TmCu₄Be (space group R3m, No. 160) was studied in DFT (r2SCAN), where its formation energy from the elements equals -0.21 eV atom⁻¹.
ZnTiN2 (space group Pna21) was studied in r2SCAN+rVV10, where its formation energy from the elements equals -1.11 eV atom⁻¹.
Within DFT (r2SCAN), La₂Ni₃IrSi₄ (space group P4mm, No. 99) is found to have a formation energy from the elements of -0.83 eV atom⁻¹.
Within DFT (r2SCAN), tetragonal calcium titanate is found to have a formation energy from the elements of -3.44 eV atom⁻¹. When CaTiO3 (monoclinic) is measured, the formation enthalpy is -1662 kJ/mol.
Within DFT (r2SCAN), Ti₃ZnC₂ (space group P6₃/mmc, No. 194) is found to have a formation energy from the elements of -0.78 eV atom⁻¹.
Ti3GaN (space group Pm-3m) was studied in DFT (r2SCAN), where its formation energy from the elements equals -1.06 eV atom⁻¹.
Within r2SCANh, Zn₈Ti₇MoN₁₆ (space group P1, No. 1) is found to have a formation energy from the elements of -0.97 eV atom⁻¹.
Within DFT (r2SCAN), Sr₅Cr₅O₁₄ (space group R3̄m, No. 166) is found to have a formation energy from the elements of -2.72 eV atom⁻¹.
Ag₃AuTa₁₂O₃₂ (space group P222, No. 16) was studied in hybrid DFT (HSE06), where its formation energy from the elements equals -2.54 eV atom⁻¹.
Within r2SCAN+U, Sr₄Cu₂O₇ (space group C2/m, No. 12) is found to have a formation energy from the elements of -2.17 eV atom⁻¹.
Within DFT (r2SCAN), Y₂₇CuB₅₃ (space group P6̄m2, No. 187) is found to have a formation energy from the elements of -0.60 eV atom⁻¹.
AcSn₅ (space group P6/mmm, No. 191) was studied in DFT (r2SCAN), where its formation energy from the elements equals -0.26 eV atom⁻¹.
Within hybrid DFT (HSE06), tetragonal LaOCl (space group P4/nmm) is found to have a formation energy from the elements of -3.33 eV atom⁻¹. When LaOCl (P4/nmm) is measured, the formation enthalpy is -1014 kJ/mol (powder, average of published experimental values).
Within DFT-PBEsol, Ca₂Pd₄As₃ (space group I4̄m2, No. 119) is found to have a formation energy from the elements of -0.80 eV atom⁻¹.
VPd (space group P4/mmm, No. 123) was studied in DFT-PBEsol, where its formation energy from the elements equals -0.22 eV atom⁻¹.
Within DFT (r2SCAN), Y5PdSe4 (space group C2/m) is found to have a formation energy from the elements of -1.80 eV atom⁻¹.
Within r2SCAN+rVV10, BiInS2 (space group R-3m) is found to have a formation energy from the elements of -0.42 eV atom⁻¹.
Zr₇GeO₁₆ (space group P1, No. 1) was studied in DFT (r2SCAN), where its formation energy from the elements equals -3.46 eV atom⁻¹.
CaPtCd (space group Pnma, No. 62) was studied in r2SCAN+rVV10, where its formation energy from the elements equals -0.76 eV atom⁻¹.
Within DFT (r2SCAN), Gd₄Ni₃Bi₈ (space group P4̄m2, No. 115) is found to have a formation energy from the elements of -0.54 eV atom⁻¹.
Within r2SCAN+rVV10, CaNi2Zn3 (space group P6/mmm) is found to have a formation energy from the elements of -0.30 eV atom⁻¹.
zirconium tin carbide MAX phase (space group P6₃/mmc, No. 194) was studied in r2SCAN+rVV10, where its formation energy from the elements equals -0.92 eV atom⁻¹.
pyrochlore indium germanate was studied in hybrid DFT (HSE06), where its formation energy from the elements equals -1.66 eV atom⁻¹.
Within DFT (r2SCAN), molybdenum tetraphosphide (MoP₄) (space group C2/c, No. 15) is found to have a formation energy from the elements of -0.39 eV atom⁻¹.
Within DFT (r2SCAN), Ba8Ta7O24 (space group P-3m1) is found to have a formation energy from the elements of -3.25 eV atom⁻¹.
Within r2SCAN+rVV10, germanium ditelluride (GeTe₂) (space group P3̄m1, No. 164) is found to have a formation energy from the elements of 0.05 eV atom⁻¹.
Within r2SCAN+rVV10, rhombohedral lithium niobate (space group R3c, No. 161) is found to have a formation energy from the elements of -2.85 eV atom⁻¹. Experimentally, it has a formation enthalpy of -2.774 eV/atom.
Within DFT (r2SCAN), Th2Zn2In (space group Cmmm) is found to have a formation energy from the elements of -0.37 eV atom⁻¹.
Within DFT (r2SCAN), Ca₂Au₄Zn₃ (space group Cmce, No. 64) is found to have a formation energy from the elements of -0.58 eV atom⁻¹.
LaAu3Sn2 (space group Immm) was studied in DFT (r2SCAN), where its formation energy from the elements equals -0.54 eV atom⁻¹.
Within r2SCAN+U, RaFe2(PO4)2 (space group P21/c) is found to have a formation energy from the elements of -2.48 eV atom⁻¹.
Within DFT (r2SCAN), Zr12Sn3MoO32 (space group I-43m) is found to have a formation energy from the elements of -3.23 eV atom⁻¹.